Q: What does DFT-r2SCAN give for In$_6$PSb$_5$ (space group #5)?
A: The atomic volume is 33.4 Å³ per atom.

Task: estimate the DFT (LDA) result for F$_2$O$_6$P$_2$Sn (space group #147).
Answer: atomic volume 12.3 Å³ per atom

Q: What does DFT-HSE06 give for ordered In$_{0.75}$Ga$_{0.25}$Sb (space group #38)?
A: The atomic volume is 35.3 Å³ per atom.

Q: What does DFT-PBEsol give for AgBaZn$_2$ (space group #166)?
A: The atomic volume is 24.6 Å³ per atom.

Task: estimate the DFT-PBEsol result for SeZr (space group #194).
Answer: atomic volume 19.3 Å³ per atom

Q: What does GAM give for CoMn$_2$Ta$_2$V (space group #63)?
A: The atomic volume is 13.4 Å³ per atom.

Task: estimate the r2SCAN0 result for Zr4Pd3PtSnGeSi2 (space group Cm).
Answer: atomic volume 19.3 Å³ per atom

Task: estimate the rVV10 result for Hf$_2$PtSe$_3$Te$_3$ (space group #8).
Answer: atomic volume 27.5 Å³ per atom

Task: estimate the r2SCAN+SOC result for InY$_2$Zn (space group #123).
Answer: atomic volume 24.5 Å³ per atom

Q: What does SevenNet-0 (machine-learned potential) give for LaO$_8$RuSr$_3$Zn (space group #38)?
A: The atomic volume is 14.3 Å³ per atom.

Task: estimate the DFT-PBEsol result for Hg$_2$NV$_6$ (space group #123).
Answer: atomic volume 13.2 Å³ per atom

Q: What does PET-MAD-S 1.6 (machine-learned potential) give for chalcopyrite zinc tin diarsenide?
A: The atomic volume is 25.3 Å³ per atom.
In the lab, it shows a volume of 25.04 Å³/atom (diffraction).

Q: What does DFT-PBEsol give for BiS$_2$Sc (space group #15)?
A: The atomic volume is 23.9 Å³ per atom.

Q: What does DFT-PBEsol give for IrCoGeO6 (space group P-31m)?
A: The atomic volume is 9.4 Å³ per atom.

Task: estimate the DFT-r2SCAN result for S$_4$Sc$_6$Te (space group #12).
Answer: atomic volume 19.9 Å³ per atom

Task: estimate the PET-OMat-S (machine-learned potential) result for AgBiNi$_2$Pd$_4$ (space group #123).
Answer: atomic volume 15.6 Å³ per atom

Task: estimate the DFT-r2SCAN result for Sr4SnP (space group P4/mmm).
Answer: atomic volume 37.0 Å³ per atom

Task: estimate the DFT-HSE06 result for S$_5$SeZn$_6$ (space group #21).
Answer: atomic volume 20.5 Å³ per atom

Task: estimate the DFT-r2SCAN result for Al6N4AsP (space group Cm).
Answer: atomic volume 13.2 Å³ per atom

Task: estimate the rev-vdW-DF2 result for PdS$_4$Ta$_2$Te$_2$ (space group #12).
Answer: atomic volume 21.7 Å³ per atom

Task: estimate the DFT-r2SCAN result for Sc4GeS3 (space group I4/mmm).
Answer: atomic volume 18.5 Å³ per atom

Task: estimate the DFT-r2SCAN result for Bi$_3$F$_{16}$Fe$_2$Sb (space group #8).
Answer: atomic volume 14.6 Å³ per atom

Q: What does SOGGA give for La2PuB6C3 (space group R-3m) (remark: not the ground state)?
A: The atomic volume is 12.0 Å³ per atom.

Q: What does revTPSS give for ordered Sn$_{0.75}$Ge$_{0.25}$C (space group #215)?
A: The atomic volume is 15.1 Å³ per atom.

Task: estimate the DFT-PBEsol result for Ca$_2$NSbZn (space group #11).
Answer: atomic volume 21.2 Å³ per atom

Task: estimate the r2SCAN+D3(BJ)-ATM result for BiNSr$_2$Zn (space group #11).
Answer: atomic volume 25.5 Å³ per atom

Q: What does DFT-HSE06 give for HfO$_8$Si$_2$Ti (space group #71)?
A: The atomic volume is 9.6 Å³ per atom.

Q: What does DFT-HSE06 give for MnZnCr3AlSe8 (space group R3m)?
A: The atomic volume is 21.4 Å³ per atom.

Q: What does EAM (force field) give for AgPd$_5$ (space group #123)?
A: The atomic volume is 15.1 Å³ per atom.

Q: What does DFT-HSE06 give for BaMgBiH (space group P4/nmm)?
A: The atomic volume is 26.6 Å³ per atom.

Task: estimate the DFT-PBEsol result for Ru2Co2NiAl5 (space group Amm2).
Answer: atomic volume 12.2 Å³ per atom

Q: What does PET-OMat-S (machine-learned potential) give for Al$_2$AuZr (space group #63)?
A: The atomic volume is 18.0 Å³ per atom.